- orthorhombic Ba4B2ON4 (Cmce): HSE06 calculated band gap 4.00 eV
- cubic perovskite AgMgF3 (Pm-3m): r2SCAN density 5.25 g/cm³, energy above competing phases 15 meV/atom, cohesive energy 4.20 eV/atom
- tetragonal Mg2SeS (P-4m2): the RPA on formation and cohesion (on r²SCAN's orbitals) cohesive energy by the RPA 3.57 eV per atom, formation energy by the RPA -1.61 eV per atom
- Ba3SiS5 (Pnma): r2SCAN volume 27.4 Å³/atom [measured: volume 27.44 Å³/atom (diffraction)]